[DFT-r2SCAN] Al₂K₂Sb₂O₇ (space group #164): ε_inf = 3.01, lowest zone-center optical phonon frequency = 49 cm-1, ω_max(Γ) with LO–TO splitting = 1020 cm-1
[DFT-r2SCAN] LuRb₃F₆ (space group #14): ε_inf = 2.01, lowest zone-center optical phonon frequency = 32 cm-1, ω_max(Γ) with LO–TO splitting = 476 cm-1
[DFT-r2SCAN] yttrium cyanamide (space group #12): ε_inf = 3.47, lowest zone-center optical phonon frequency = 112 cm-1, ω_max(Γ) with LO–TO splitting = 2256 cm-1
[DFT-HSE06] Hf₇O₁₀F₈ (space group #7): ε_inf = 3.10
[DFT-r2SCAN] Bi₂CsClF₆ (space group #164): ε_inf = 3.26
[DFT-r2SCAN] BeThB₂O₆ (space group #15): ε_inf = 3.44, lowest zone-center optical phonon frequency = 107 cm-1, ω_max(Γ) with LO–TO splitting = 1517 cm-1, average polar-mode frequency ⟨ω⟩ = 200 cm-1
[DFT-r2SCAN] LuGeF₇ (space group #14): ε_inf = 2.23, lowest zone-center optical phonon frequency = 75 cm-1, ω_max(Γ) with LO–TO splitting = 692 cm-1
[DFT-r2SCAN] potassium difluorodioxoiodate (space group #29): ε_inf = 2.73
[DFT-r2SCAN] alpha-cristobalite silicon(IV) oxide: ε_inf = 2.28 [observed: electronic permittivity = 2.2 (along c)]
[DFT-r2SCAN] potassium bromate (space group #160): ε_inf = 2.80, lowest zone-center optical phonon frequency = 98 cm-1, ω_max(Γ) with LO–TO splitting = 806 cm-1, average polar-mode frequency ⟨ω⟩ = 120 cm-1
[DFT-r2SCAN] sodium antimony hexafluoride (space group #148): ε_inf = 1.86, lowest zone-center optical phonon frequency = 77 cm-1, ω_max(Γ) with LO–TO splitting = 700 cm-1
[DFT-r2SCAN] BeSnP₂O₈ (space group #81): ε_inf = 2.59
[DFT-r2SCAN] calcium scandium silicate garnet: ε_inf = 3.33, lowest zone-center optical phonon frequency = 118 cm-1, ω_max(Γ) with LO–TO splitting = 994 cm-1
[DFT-r2SCAN] Ca₂SbO₆H₃ (space group #8): ε_inf = 2.95, lowest zone-center optical phonon frequency = 79 cm-1, ω_max(Γ) with LO–TO splitting = 3003 cm-1, average polar-mode frequency ⟨ω⟩ = 321 cm-1
[DFT-r2SCAN] α-gallium sesquioxide: ε_inf = 3.99 [observed: electronic permittivity = 3.69 (α, corundum)]
[DFT-HSE06] Na2Pd(CN)4 (space group I41/a): ε_inf = 2.40, lowest zone-center optical phonon frequency = -12 cm-1, ω_max(Γ) with LO–TO splitting = 2268 cm-1
[DFT-r2SCAN] HfSiO4 (space group I41/amd): ε_inf = 3.70 [observed: HfSiO4 (phase not stated): electronic permittivity = 3.8]
[DFT-r2SCAN] GaAgI₄ (space group #82): ε_inf = 4.32
[DFT-r2SCAN] Nb₂K₂Si₃O₁₂ (space group #174): ε_inf = 2.80, lowest optic-mode frequency ω_opt,min = 48 cm-1, ω_max(Γ) with LO–TO splitting = 1136 cm-1, width of the range with a negative dielectric constant within the 770–1250 cm⁻¹ window = 44 cm-1
[DFT-r2SCAN] tetragonal tungstia (space group #130): ε_inf = 5.90, lowest optic-mode frequency ω_opt,min = -128 cm-1, ω_max(Γ) with LO–TO splitting = 1077 cm-1, largest principal refractive index = 2.59, maximum principal value of the tungsten Born effective charge tensor = 10.86 e [observed: WO3 (P21/c): electronic permittivity = 5 (300 K)]
[DFT-r2SCAN] BaB₂O₃F₂ (space group #150): ε_inf = 2.76, lowest zone-center optical phonon frequency = 74 cm-1, ω_max(Γ) with LO–TO splitting = 1236 cm-1
[DFT-r2SCAN] lithium metaborate (space group #121): ε_inf = 2.00
[DFT-r2SCAN] CuYPbSe₂S (space group #63): ε_inf = 9.93, lowest zone-center optical phonon frequency = -7 cm-1, ω_max(Γ) with LO–TO splitting = 293 cm-1
[DFT-HSE06] elpasolite BiNaRb₂F₆: ε_inf = 2.15, lowest optic-mode frequency ω_opt,min = -66 cm-1, highest phonon frequency = 473 cm-1